{"compound": "Be2Cd2ZnTe5", "space_group": "R3m", "method": "HSE", "theoretical band gap [eV]": 2.17}
{"compound": "3R-MoSSe", "space_group": "#160", "method": "HSE06+D3(BJ)", "volume [Å³/atom]": 17.6}
{"compound": "LaPdAs", "space_group": "#109", "method": "rev-vdW-DF2", "volume [Å³/atom]": 22.6}
{"compound": "Ti3Ru", "space_group": "#71", "method": "r²SCAN", "lowest optical phonon at the zone centre (negative if imaginary) [cm⁻¹]": 173.4}
{"compound": "Mo4ZnAlC2", "space_group": "#187", "method": "PET-MAD-S 1.6 (machine-learned potential)", "bulk modulus [GPa]": 164}
{"compound": "LiCuGa2Se4", "space_group": "#121", "system": "under uniaxial strain of +0.5% in the [100] direction", "method": "r²SCAN", "volume [Å³/atom]": 22.3}
{"compound": "MgTaIr2", "space_group": "#139", "method": "HISS", "density of states within about 0.2 eV of the Fermi level [states/eV per atom]": 0.174, "mean Fermi velocity [10⁵ m/s]": 9.923}
{"compound": "Sc5N4", "space_group": "R-3m", "method": "RPA@r²SCAN", "formation energy [eV/atom]": -1.84}
{"compound": "SrZn5", "space_group": "P6/mmm", "method": "SevenNet-l3i5 (machine-learned potential)", "formation energy [eV/atom]": -0.22}
{"compound": "MgO", "space_group": "#136", "method": "PET-MAD-S 1.6+D3(BJ) (machine-learned potential)", "volume [Å³/atom]": 12.2, "measured": "MgO (Fm-3m): volume 9.34 Å³/atom (300 K, diffraction)"}
{"compound": "Rb2Ag2TiSe4", "space_group": "#21", "system": "constrained to the K2Ag2TiSe4 lattice", "method": "GGA-PBEsol", "lowest optical phonon at the zone centre (negative if imaginary) [cm⁻¹]": 36.22, "mean electronic relative permittivity": 6.006, "long-wavelength refractive index (mean over directions)": 2.451}
{"compound": "La4Sc", "space_group": "#87", "method": "r²SCAN", "remark": "doubtful", "resistivity from phonons at 300 K (in the basal plane) [μΩ cm]": 204.2, "resistivity from phonons at 300 K (along c) [μΩ cm]": 148.8, "electron-phonon coupling constant λ": 1.586, "electrons' mean free path at 300 K [nm]": 0.922}
{"compound": "Mg2HgZn3Se6", "space_group": "P3m1", "method": "r²SCAN", "lowest optical phonon at the zone centre (negative if imaginary) [cm⁻¹]": 20.49}
{"compound": "PdP2S6", "space_group": "Pmna", "method": "GGA-PBEsol", "formation energy [eV/atom]": -0.22}
{"compound": "Ca4Ni", "space_group": "#221", "method": "r²SCAN", "lowest optical phonon at the zone centre (negative if imaginary) [cm⁻¹]": 74.18}
{"compound": "ordered ZnSe0.75Te0.25", "space_group": "#25", "system": "sheared by +3.6% between the [100] and [001] axes", "method": "rVV10", "energy relative to the unstrained cell [meV/atom]": 1.414, "shear stress [GPa]": 0.505}
{"compound": "LuCuSnS3", "space_group": "P21/m", "method": "SevenNet-l3i5 (machine-learned potential)", "bulk modulus [GPa]": 41}
{"compound": "Ta2InC", "space_group": "#160", "method": "PET-OMat-S (machine-learned potential)", "formation energy [eV/atom]": -0.41}
{"compound": "TiTaRe2Mo4", "space_group": "#166", "method": "GGA-PBEsol", "lowest optical phonon at the zone centre (negative if imaginary) [cm⁻¹]": 128.2, "resistivity from phonons at 300 K (in the basal plane) [μΩ cm]": 6.405, "resistivity from phonons at 300 K (along c) [μΩ cm]": 6.503, "electron-phonon coupling constant λ": 0.184, "electrons' mean free path at 300 K [nm]": 20.78}
{"compound": "Pt2NiRu5", "space_group": "#139", "method": "r²SCAN", "remark": "without LO-TO splitting", "highest zone-center phonon frequency [cm-1]": 216}
{"compound": "Heusler MnCu2Sb", "method": "SevenNet-l3i5 (machine-learned potential)", "remark": "without LO-TO splitting", "highest zone-center phonon frequency [cm-1]": 147}
{"compound": "YSc2InN4", "space_group": "#99", "system": "+2.25% biaxial strain parallel to (001)", "method": "MS0", "volume [Å³/atom]": 13.0}
{"compound": "Ba2H3Br", "space_group": "P-3m1", "system": "+3% shear strain between [11-20] and [1-100]", "method": "G0W0+BSE", "refractive index at 589 nm with excitons": 2.171}
{"compound": "LiIr2Ge2", "space_group": "#139", "method": "GGA-PBEsol", "density of states within about 0.2 eV of the Fermi level [states/eV per atom]": 0.420, "shear modulus (Hill average) [GPa]": 29.65, "Young's modulus (Hill average) [GPa]": 82.68, "elastic constant C11 [GPa]": 200.1, "elastic constant C12 [GPa]": 107.2, "elastic constant C13 [GPa]": 90.10}